Computed values

layered perovskite Sr2MoO4 (I4/mmm) by DFT-r2SCAN → average volume per atom 14.1 Å^3/atom
HfVSi (P-62m) by PET-OMat-S (machine-learned potential) → average volume per atom 16.1 Å^3/atom
zinc blende cadmium selenide (No. 216), +0.8% equibiaxial strain in (110) by PET-OMAD-S (machine-learned potential) → average volume per atom 28.4 Å^3/atom; vs experiment: unstrained CdSe (P63mc): volume 28.05 Å³/atom (diffraction)
L12 Pd<sub>3</sub>Sn by DFT-HSE06 → average volume per atom 16.0 Å^3/atom; vs experiment: volume 15.71 Å³/atom (diffraction)